half-Heusler ZrNiGe in F-43m; DFT-PBE; C44: 79.68 GPa; isotropic Poisson ratio (VRH): 0.259; aggregate compressional wave velocity VP: 5.804 km/s; polycrystalline transverse sound velocity: 3.309 km/s; θD from elastic constants: 425.4 K
calcium magnesium metasilicate (CaMgSi2O6) in R-3; PET-OMAD-S (machine-learned potential); C44: 48.87 GPa; isotropic Poisson ratio (VRH): 0.237; aggregate compressional wave velocity VP: 8.921 km/s; polycrystalline transverse sound velocity: 5.235 km/s; θD from elastic constants: 773.5 K; vs experiment: CaMgSi2O6 (C2/c): Debye temperature = 662 K (298 K, from elastic constants); CaMgSi2O6 (diopside, C2/c): Poisson's ratio = 0.25 (isotropic Voigt-Reuss-Hill average from single-crystal elastic constants), longitudinal speed of sound = 7700 m/s (298 K, average over crystal directions), transverse speed of sound = 4.39 km/s
B2 rhodium aluminide; DFT (LDA); C44: 123.7 GPa; isotropic Poisson ratio (VRH): 0.301; aggregate compressional wave velocity VP: 6.603 km/s; polycrystalline transverse sound velocity: 3.520 km/s; θD from elastic constants: 499.1 K
NbMoRuC in P-6m2; PET-MAD-S 1.6 (machine-learned potential); C44: 64.30 GPa; isotropic Poisson ratio (VRH): 0.324; aggregate compressional wave velocity VP: 6.487 km/s; polycrystalline transverse sound velocity: 3.309 km/s; θD from elastic constants: 466.3 K
TiAgIr2 in P4/mmm; PET-OMAD-S (machine-learned potential); C44: 142.9 GPa; isotropic Poisson ratio (VRH): 0.286; aggregate compressional wave velocity VP: 5.126 km/s; polycrystalline transverse sound velocity: 2.807 km/s; θD from elastic constants: 381.4 K
TaNbMoP3 in P-6; PET-OMAD-S (machine-learned potential); C44: 179.8 GPa; isotropic Poisson ratio (VRH): 0.263; aggregate compressional wave velocity VP: 6.342 km/s; polycrystalline transverse sound velocity: 3.597 km/s; θD from elastic constants: 482.7 K
Hf2TiCN2 in P-3m1; PET-OMat-S (machine-learned potential); C44: 172.6 GPa; isotropic Poisson ratio (VRH): 0.227; aggregate compressional wave velocity VP: 6.529 km/s; polycrystalline transverse sound velocity: 3.878 km/s; θD from elastic constants: 569.5 K
cubic cadmium telluride, P = 4.5 GPa; DFT-PBEsol; C44: 17.61 GPa; isotropic Poisson ratio (VRH): 0.410; aggregate compressional wave velocity VP: 3.505 km/s; polycrystalline transverse sound velocity: 1.368 km/s; θD from elastic constants: 146.4 K; vs experiment: CdTe (F-43m) at ambient pressure: Poisson's ratio = 0.4, longitudinal speed of sound = 3.08 km/s, Debye temperature = 162.7 K (single crystal, from elastic constants); CdTe (cubic, F-43m) at ambient pressure: C44 = 20.4 GPa; CdTe (zincblende, F-43m) at ambient pressure: transverse speed of sound = 1.7 km/s (300 K)
D022 niobium trialuminide in I4/mmm; PET-OMAD-S (machine-learned potential); C44: 83.85 GPa; isotropic Poisson ratio (VRH): 0.202; aggregate compressional wave velocity VP: 7.037 km/s; polycrystalline transverse sound velocity: 4.303 km/s; θD from elastic constants: 565.4 K
ZrNbCN in P3m1; SevenNet-l3i5 (machine-learned potential); C44: 142.4 GPa; isotropic Poisson ratio (VRH): 0.287; aggregate compressional wave velocity VP: 7.984 km/s; polycrystalline transverse sound velocity: 4.365 km/s; θD from elastic constants: 633.9 K
TiTaRu2 in P4/mmm; MACE-MPA-0 (machine-learned potential); C44: 66.95 GPa; isotropic Poisson ratio (VRH): 0.380; aggregate compressional wave velocity VP: 5.067 km/s; polycrystalline transverse sound velocity: 2.231 km/s; θD from elastic constants: 303.0 K
Ta3NbC4 in P4/mmm; PET-OMat-S (machine-learned potential); C44: 136.4 GPa; isotropic Poisson ratio (VRH): 0.262; aggregate compressional wave velocity VP: 6.562 km/s; polycrystalline transverse sound velocity: 3.727 km/s; θD from elastic constants: 550.0 K
InB2P3 in I-4m2; DFT-PBEsol; C44: 80.74 GPa; isotropic Poisson ratio (VRH): 0.250; Vickers hardness (empirical model): 10.86 GPa; aggregate compressional wave velocity VP: 7.211 km/s; polycrystalline transverse sound velocity: 4.164 km/s; θD from elastic constants: 554.3 K
zirconium silicon sulfide (ZrSiS) in P4/nmm; DFT-PBEsol; C44: 90.07 GPa; isotropic Poisson ratio (VRH): 0.223; aggregate compressional wave velocity VP: 7.287 km/s; polycrystalline transverse sound velocity: 4.352 km/s; θD from elastic constants: 562.3 K
CoCuGa2 in Fm-3m; DFT-PBEsol; C44: 88.07 GPa; Drude plasma energy ħω_p averaged over directions: 6.321 eV; bulk resistivity × MFP, directional mean: 7.656 10⁻¹⁶ Ω m²; isotropic Poisson ratio (VRH): 0.385
In2AlNAs2 in I-4m2; PET-MAD-S 1.6 (machine-learned potential); C44: 45.66 GPa; isotropic Poisson ratio (VRH): 0.300; Vickers hardness (empirical model): 5.514 GPa; aggregate compressional wave velocity VP: 4.893 km/s; polycrystalline transverse sound velocity: 2.614 km/s; θD from elastic constants: 311.3 K
Ti2RuCu in P4mm; PET-OMAD-S (machine-learned potential); C44: 86.09 GPa; isotropic Poisson ratio (VRH): 0.306; aggregate compressional wave velocity VP: 5.720 km/s; polycrystalline transverse sound velocity: 3.024 km/s; θD from elastic constants: 417.1 K
NbTa3 in P4/mmm; PET-MAD-S 1.6 (machine-learned potential); C44: 40.32 GPa; isotropic Poisson ratio (VRH): 0.393; aggregate compressional wave velocity VP: 3.389 km/s; polycrystalline transverse sound velocity: 1.424 km/s; θD from elastic constants: 182.2 K; vs experiment: Nb0.25Ta0.75 (alloy, Im-3m): Debye temperature = 260 K
Heusler LuPd2In; DFT-PBEsol; C44: 59.06 GPa; isotropic Poisson ratio (VRH): 0.357; aggregate compressional wave velocity VP: 3.967 km/s; polycrystalline transverse sound velocity: 1.870 km/s; θD from elastic constants: 238.6 K
tetragonal potassium bifluoride; DFT-PBEsol; C44: 11.19 GPa; isotropic Poisson ratio (VRH): 0.280; aggregate compressional wave velocity VP: 4.487 km/s; polycrystalline transverse sound velocity: 2.480 km/s; θD from elastic constants: 347.5 K
D022 titanium trialuminide, P = 1.5 GPa; PET-OMAD-S (machine-learned potential); C44: 95.17 GPa; isotropic Poisson ratio (VRH): 0.182; aggregate compressional wave velocity VP: 8.001 km/s; polycrystalline transverse sound velocity: 4.987 km/s; θD from elastic constants: 658.0 K; vs experiment: TiAl3 (tetragonal, I4/mmm) at ambient pressure: C44 = 92 GPa (single crystal); TiAl3 (I4/mmm) at ambient pressure: Poisson's ratio = 0.16 (single crystal), Debye temperature = 681 K (single crystal, 295 K, from elastic constants, ultrasonic velocities)
B1 cesium fluoride; DFT-PBEsol; C44: 7.68 GPa; isotropic Poisson ratio (VRH): 0.316; aggregate compressional wave velocity VP: 2.919 km/s; polycrystalline transverse sound velocity: 1.515 km/s; θD from elastic constants: 169.4 K; vs experiment: C44 = 8 GPa (rocksalt, 298 K, room-temperature data), Poisson's ratio = 0.323 (NaCl structure, polycrystal, 298 K, Voigt-Reuss-Hill average of single-crystal constants, from single-crystal elastic constants), Debye temperature = 245 K (from measurements near half the Debye temperature)
D022 TaAl3 in I4/mmm; PET-OMat-S (machine-learned potential); C44: 93.51 GPa; isotropic Poisson ratio (VRH): 0.225; aggregate compressional wave velocity VP: 6.032 km/s; polycrystalline transverse sound velocity: 3.592 km/s; θD from elastic constants: 469.9 K
fluorite-type CuAl2 in Fm-3m; DFT-PBE; C44: 61.73 GPa; isotropic Poisson ratio (VRH): 0.264; aggregate compressional wave velocity VP: 6.470 km/s; polycrystalline transverse sound velocity: 3.664 km/s; θD from elastic constants: 479.9 K; vs experiment: CuAl2 (I4/mcm): Poisson's ratio = 0.34 (4.2 K, ultrasonic pulse-echo), Debye temperature = 402 K (single crystal, from elastic constants, pulse-echo-overlap elastic constants at 4.2 K)
TiTaVC3 in I4mm; PET-OMat-S (machine-learned potential); C44: 160.0 GPa; isotropic Poisson ratio (VRH): 0.226; aggregate compressional wave velocity VP: 7.821 km/s; polycrystalline transverse sound velocity: 4.651 km/s; θD from elastic constants: 706.2 K
strontium nitride iodide (Sr2NI) in R-3m; PET-OMAD-S (machine-learned potential); C44: 21.48 GPa; isotropic Poisson ratio (VRH): 0.248; aggregate compressional wave velocity VP: 3.950 km/s; polycrystalline transverse sound velocity: 2.286 km/s; θD from elastic constants: 254.9 K
GaAl2NP2 in P3m1; PET-OMat-S+D3(BJ) (machine-learned potential); C44: 42.46 GPa; isotropic Poisson ratio (VRH): 0.283; Vickers hardness (empirical model): 7.727 GPa; aggregate compressional wave velocity VP: 7.165 km/s; polycrystalline transverse sound velocity: 3.942 km/s; θD from elastic constants: 511.0 K
Heusler ScCu2Ga in Fm-3m; DFT-PBEsol; C44: 64.86 GPa; isotropic Poisson ratio (VRH): 0.339; aggregate compressional wave velocity VP: 5.010 km/s; polycrystalline transverse sound velocity: 2.475 km/s; θD from elastic constants: 341.6 K
zinc-blende gallium phosphide in F-43m; DFT-PBEsol; C44: 67.30 GPa; isotropic Poisson ratio (VRH): 0.241; Vickers hardness (empirical model): 8.004 GPa; aggregate compressional wave velocity VP: 6.115 km/s; polycrystalline transverse sound velocity: 3.571 km/s; θD from elastic constants: 433.6 K; vs experiment: C44 = 70.33 GPa (single crystal, 300 K), Poisson's ratio = 0.31 (single crystal), Knoop hardness = 9 GPa, longitudinal speed of sound = 6.32 km/s (298 K), transverse speed of sound = 3.75 km/s, Debye temperature = 446 K (300 K)
delta-TiCu in P4/mmm; MACE-MPA-0 (machine-learned potential); C44: 74.24 GPa; isotropic Poisson ratio (VRH): 0.367; vs experiment: TiCu (amorphous): Poisson's ratio = 0.36 (293 K)
TaRu3 in Pm-3m; DFT-PBEsol; C44: 189.3 GPa; isotropic Poisson ratio (VRH): 0.290; aggregate compressional wave velocity VP: 6.000 km/s; polycrystalline transverse sound velocity: 3.260 km/s; θD from elastic constants: 445.9 K
Rh3Cu in P-6m2; PET-OMAD-S (machine-learned potential); C44: 84.55 GPa; isotropic Poisson ratio (VRH): 0.301; aggregate compressional wave velocity VP: 5.833 km/s; polycrystalline transverse sound velocity: 3.114 km/s; θD from elastic constants: 439.7 K